First-principles data

GGA-PBE predicts that potassium chloride has a volume of 32.5 Å³/atom. Experiment gives KCl (Fm-3m) a volume of 31.08 Å³/atom (298 K, diffraction).

r²SCAN predicts that Cl5KSn2 (I4/mcm) (at p = 4 GPa) has a hole mass (harmonic mean over directions) of 0.975 m_e.

HSE06@PBE gives a sheet of MoW3S2Se6 (+1% biaxial strain in its plane) (remark: doubtful) an electron affinity of 3.59 eV.

rSCAN gives AlInP2 (P-4m2) (-1.5% equibiaxial strain in (001), other strain components zero) a calculated band gap of 1.81 eV. Experiment gives Al0.5In0.5P (alloy, F-43m) a smallest direct gap of 2.61 eV (film, 6e+17 carriers per cm³, p-type cladding layer in laser structure, photoreflectance).

GGA-PBE gives a sheet of GeSb2SeTe3 (+1.2% uniaxial strain in its plane, at right angles to a shortest lattice vector) a calculated band gap of 0.55 eV.

GFN1-xTB (tight binding) gives W2Mo2S7Se (P3m1) an elastic constant C13 of 12.93 GPa, an elastic constant C33 of 82.64 GPa, an elastic constant C44 of 9.06 GPa and a Poisson's ratio (Hill average) of 0.277.

r²SCAN predicts that In2Ga3AlSb6 (P3m1) has an elastic constant C44 of 23.04 GPa, a Poisson's ratio (Hill average) of 0.259, a Vickers hardness (empirical estimate) of 4.228 GPa, a longitudinal speed of sound in a polycrystal of 4.018 km/s, a transverse speed of sound in a polycrystal of 2.291 km/s and an elastic Debye temperature of 241.2 K.

rev-vdW-DF2 predicts that Ge2As2Te5 (P-3m1) has a lattice constant a of 4.149 Å, a lattice constant c of 16.68 Å, a density of 6.231 g/cm³, a mean distance to the nearest neighbour of 2.915 Å, a shortest distance from Te to its first shell of neighbours of 2.857 Å and a longest distance from Te to its first shell of neighbours of 3.029 Å. As measured, Ge2As2Te5 (P-3m1) has a = 4.084, c = 17.01 Å (trigonal) and a density of 6.3 g/cm³ (trigonal, X-ray density).

HSE06@PBE gives O4SiSn (P2) (ε_[010] = -2%, uniaxial) a calculated smallest direct gap of 4.017 eV.

LDA gives AlB3N4 (Pmm2) (remark: doubtful: it includes the strain energy of another functional's geometry) a formation energy of -1.15 eV/atom.

MACE-MPA-0 (machine-learned potential) predicts that NaO5V2 (Pmmn) (starting from the Pmmn structure) has an energy relative to the Cmcm structure of -18.09 meV/atom.

GGA-PBEsol gives CuF4Fe (Cmmm) a largest spin moment on one atom of 3.630 μB.

Tersoff (force field) predicts that gallium(III) arsenide has a bulk modulus of 74 GPa. Measurements on it find a bulk modulus of 75 GPa (cubic).

GGA-PBEsol gives an ultrathin sheet of MgO2Pb (isotropic in-plane strain of +4%) a mean distance to the nearest neighbour of 2.189 Å, a height between the outermost atoms of 10.32 Å, a shortest distance from O to its first shell of neighbours of 2.064 Å and a longest distance from O to its first shell of neighbours of 2.354 Å.

GGA-PBE predicts that Ti2CrCN2 (P-3m1) has a density of 5.455 g/cm³, a mean distance to the nearest neighbour of 2.109 Å, a lattice constant a of 3.019 Å, a lattice constant c of 7.242 Å and a mean distance from the Cr site to its 6 nearest neighbours of 2.081 Å.

r²SCAN gives Se5Ta2Te3W2 (P3m1) (biaxially strained by -2.25% in the (0001) plane) (remark: doubtful: the average over energy may be far from the value at the Fermi level itself, and can even change the other way) a density of states within about 0.4 eV of the Fermi level of 0.433 states/eV per atom.

Stillinger-Weber (force field) gives Cd2HgSeTe2 (P3m1) a volume of 31.8 Å³/atom.

GGA-PBEsol gives CsCl-type cobalt aluminide (remark: without LO-TO splitting) a highest zone-center phonon frequency of 341 cm-1.

GGA-PBE gives Cd3STe2 (I-4m2) a calculated band gap of 0.51 eV.

GGA-PBEsol gives AsNa (P4/mmm) a density of 4.141 g/cm³, a mean distance to the nearest neighbour of 2.950 Å, a lattice constant a of 2.950 Å, a lattice constant c of 4.513 Å and a mean distance from the As site to its 12 nearest neighbours of 3.032 Å.

GGA-PBE predicts that TiSiC2 (P3m1) has an elastic constant C13 of 102.7 GPa, an elastic constant C33 of 351.8 GPa, an elastic constant C44 of 48.33 GPa, a Poisson's ratio (Hill average) of 0.304, a longitudinal speed of sound in a polycrystal of 9.116 km/s and a transverse speed of sound in a polycrystal of 4.839 km/s.

SevenNet-0 (machine-learned potential) predicts that AuCuSn8 (C222) (ε_[010] = +0.5%, uniaxial) has a volume of 25.5 Å³/atom.

Stillinger-Weber (force field) gives Hg3S2Se (P3m1) a shear modulus (Hill average) of 22.19 GPa, a Young's modulus (Hill average) of 59.51 GPa, an elastic constant C11 of 95.06 GPa, an elastic constant C12 of 48.01 GPa, an elastic constant C13 of 44.28 GPa and an elastic constant C33 of 97.93 GPa.

GGA-PBEsol predicts that CaCu5-type Ni5Th (+1.5% equibiaxial strain in (0001), other strain components zero) has a mean distance to the nearest neighbour of 2.501 Å, a shortest distance from Th to its first shell of neighbours of 2.854 Å and a longest distance from Th to its first shell of neighbours of 3.159 Å.